Simulation summary

beta-As2Te3 [R-3m] by HSE06 -> theoretical min. direct gap 0.41 eV [expt.: As2Te3 (monoclinic, C2/m): band gap = 1.0 eV (0 K)]
Ga2Se3 [P21/m], V_Se⁰ center, Se-rich by r2SCAN+D4 -> ΔE_f 1.35 eV
ZrTa2C2 [Immm] by r2SCAN -> ΔE_f -0.77 eV atom⁻¹
ordered Ga0.75Al0.25N [Pm] by DD-r2SCANH with spin-orbit coupling -> theoretical E_g 4.33 eV [expt.: Ga0.75Al0.25N (alloy): optical gap = 4.2 eV (film, nanostructure, 10 K, approximate absorption edge, waveguide layer in GaN quantum dot heterostructure, photoluminescence excitation)]
La17YBi6O36 [P1] by r2SCANh -> net magnetization 0.00 μ_B/atom
In11Sn4 [P42/mnm] by r2SCAN -> ρ 7.08 g/cm3, cohesive energy 2.54 eV atom⁻¹, DOS at E_F 0.52 per eV per atom
WTeSe [C2/m] by HSE06 -> theoretical E_g 0.00 eV
zircon-type ScVO4 [I41/amd] by r2SCAN -> ρ 3.78 g/cm3, formation energy with respect to competing phases -55 meV atom⁻¹, cohesive energy 6.46 eV atom⁻¹ [expt.: density = 3600 kg/m³]
Tb3NiSi2 [Pnma] by r2SCAN (remark: 4f moments left out; the magnetic order is undecided) -> largest site-resolved magnetic moment 0.09 Bohr magnetons, μ_0M 0.08 T, absolute DOS spin polarization at E_F 22 %
Dy4Cu3Ga [Im-3m] by r2SCAN -> ρ 9.00 g/cm3, formation energy with respect to competing phases 35 meV atom⁻¹, DOS at E_F 0.35 per eV per atom
chalcopyrite MgSiP2 by r2SCAN (remark: no self-trapped carrier was found) -> hole self-trapping energy 0.00 eV
BaRu3O9 [P21/m] by r2SCAN -> cell volume per atom 12.8 Å3/atom
Gd15Cu16VO48 [R3] by HSE06 -> ρ 7.94 g/cm3, formation energy with respect to competing phases 167 meV atom⁻¹
Sr32ZrV7N32 [P1] by r2SCAN -> cell volume per atom 18.8 Å3/atom
paramelaconite (Cu4O3) by r2SCAN -> K_0 140 GPa
Y4CuS3 [Cmmm] by r2SCAN -> net magnetization 0.00 μ_B/atom
TiW3 [Fm-3m], (110) surface, slab: large by r2SCAN -> E_ads(H) from r2SCAN -1.05 eV, E_ads(S) from r2SCAN -3.77 eV, r2SCAN-calculated ΔΔE_ads(H − S) 2.72 eV
Zn3TeS2 [Cmc21] by r2SCAN -> cell volume per atom 22.3 Å3/atom
Ta5W3 [P4/mmm] by r2SCAN -> K_0 239 GPa
Bi7CoSb24S48 [P1] by r2SCAN+rVV10 -> ΔE_f -0.31 eV atom⁻¹
As2O3 [P21], (10-5) surface by r2SCAN+rVV10 (remark: perhaps lowered by a distortion) -> surface energy per unit area 0.41 J/m²
Sr2SiS4 [P21/m] by evGW0 from r2SCAN -> evGW0 direct band gap 5.16 eV [expt.: optical gap = 4.35 eV (roughly, the onset of absorption, at an unstated temperature, by diffuse reflectance, on a powder)]
Al2SiS [I-42d] by HSE06+D3 -> cell volume per atom 20.9 Å3/atom
Li2SrSe2 [P-3m1] by r2SCAN -> cell volume per atom 23.2 Å3/atom
monoclinic InGaO3 [C2/m] by the study of doping limits (r2SCAN, against HSE06's band edges) -> p-type doping limit relative to the valence band maximum 0.85 eV
K2ThF6 [P-62m] by r2SCAN+rVV10 -> shear elastic modulus 24 GPa, elastic modulus (E) 62 GPa
Rb2SrBr4 [Pbam], (111) surface by r2SCAN+rVV10 -> surface energy per unit area 0.28 J/m²
BeSiAsP [Cc], vanadium incorporated on the silicon sublattice by the study of a defect in HSE06 (with r2SCAN's lattice and size correction) -> acceptor transition level of the defect above the valence band maximum (HSE06) 0.47 eV, HSE06 energy separation between the deepest defect level and the nearest band edge 0.47 eV
CsLaCdTe3 [Cmcm], (010) surface by the study of adsorption in HSE06 (starting from r2SCAN+rVV10's structures) -> DFT-HSE06 adsorption energy of atomic hydrogen 1.68 eV
BaRu2O6 [P-31m] by r2SCAN (on a learned potential's structures, which DFT didn't relax again where its forces were small, with any size correction from that potential's own relaxations) (remark: here with no correction for the supercell's size) -> diffusion barrier of interstitial copper along the most favourable path 0.39 eV
Mg2TaIr3 [Cmmm] by r2SCAN (remark: 66% if the elements aren't told apart) -> fraction of the Wulff shape covered by the predominant {hkl} family 40 %
Ba2HfTiO6 [Fm-3m] by r2SCAN+rVV10 -> K_0 181 GPa